[r2SCAN meta-GGA] orthorhombic LaNi3Ag2 (Cmmm): total EPC strength λ = 0.206, average distance an electron travels between collisions at 300 K = 8.403 nm
[GW (G₀W₀@HSE06)] chalcopyrite magnesium silicon nitride: theoretical band gap = 5.26 eV [measured: MgSiN2 (wurtzite-type superstructure, orthorhombic, Pna21): band gap 5.6 eV (powder, X-ray absorption and emission spectroscopy)]